Simulation summary

PBEsol gives marcasite-type RuN<sub>2</sub> a cell parameter a of 4.061 Å, a b of 4.859 Å, a lattice parameter c of 2.672 Å, a ρ of 8.129 g/cc and an average nearest-neighbour interatomic distance of 1.575 Å. In the lab, it shows a = 4.073, b = 4.888, c = 2.707 Å (on the paper's own axes).

GW (G0W0@HSE06) predicts that tetragonal AgCuAl<sub>2</sub>Te<sub>4</sub> [I-4] ((100) biaxial strain, ε<sub>∥</sub> = +3%, ε<sub>⊥</sub> = 0) has a theoretical smallest direct gap of 2.025 eV.

PBEsol gives tetragonal Zn<sub>2</sub>SeS [P-4m2] (2/2 superlattice) (remark: doubtful) an orientation-averaged phonon thermal conductivity at room temperature of 16.03 W m-1 K-1.

SevenNet-l3i5 (machine-learned potential) predicts that monoclinic Sc<sub>3</sub>Se<sub>2</sub>P<sub>2</sub> [C2/m] has a frequency of the lowest Γ-point optical mode (negative values denote imaginary frequencies) of 89.57 cm-1.

HSE06 gives cubic VRuRhZn [F-43m] (remark: doubtful) a theoretical energy gap of 0.23 eV.

PET-MAD-S 1.6 (machine-learned potential) predicts that tetragonal Ba<sub>2</sub>AuCu [P4/mmm] has an elastic stiffness constant C<sub>44</sub> of 17.71 GPa, a VRH Poisson's ratio of 0.237, a longitudinal wave speed c<sub>L</sub> in a polycrystal of 2.681 km s⁻¹, a v<sub>t</sub> (polycrystal) of 1.574 km s⁻¹ and a θ<sub>D</sub> from elastic constants of 165.8 K.

CHGNet 0.3.0 (machine-learned potential) gives rhombohedral Pb<sub>4</sub>CdSTe<sub>4</sub> [R-3m] (under an applied pressure of 4 GPa) (remark: without LO-TO splitting) a highest Γ-point phonon frequency of 143 cm-1.

r²SCAN gives orthorhombic In<sub>4</sub>GaAsSb<sub>4</sub> [Imm2] (under an applied pressure of 3 GPa) (remark: without LO-TO splitting) a highest Γ-point phonon frequency of 222 cm-1.

r2SCAN+rVV10 predicts that rhombohedral Pt<sub>2</sub>Ag<sub>3</sub> [R-3m] has a formation energy of -0.07 eV/atom.

OFR2 gives rhombohedral PdPtF<sub>6</sub> [R-3] (uniaxial strain ε = +1% along [0001]) an average volume per atom of 12.9 Å³/atom. As measured, unstrained PdPtF6 (R-3) has a volume of 13.11 Å³/atom (diffraction).

RPA@r2SCAN gives tetragonal MoAgPt [I4mm] a formation energy of 0.05 eV/atom.

PET-MAD-S 1.6 (machine-learned potential) gives trigonal YScInN<sub>3</sub> [P3m1] ((10-10) biaxial strain, ε<sub>∥</sub> = -2.25%, ε<sub>⊥</sub> = 0) an elastic strain energy of 18.05 meV/atom and an average in-plane stress (σ<sub>xx</sub> + σ<sub>yy</sub>)/2 (tensile > 0) of -10.62 GPa.

r²SCAN gives monoclinic Rb<sub>2</sub>TiCl<sub>2</sub>I<sub>4</sub> [C2/m] (remark: doubtful) a direction-averaged optical dielectric constant of 4.460 and a directionally averaged long-wavelength refractive index of 2.112.

PBEsol+D3(BJ) predicts that K6B2AsP3 [P1] (remark: doubtful: it includes the strain energy of another functional's geometry) has a formation energy of -0.35 eV/atom.

PBEsol gives hexagonal TiAuZn<sub>4</sub> [P6/mmm] a B<sub>0</sub> of 124 GPa.

MS-PBEl gives Ta4Pd [Fmmm] an average volume per atom of 17.1 Å³/atom.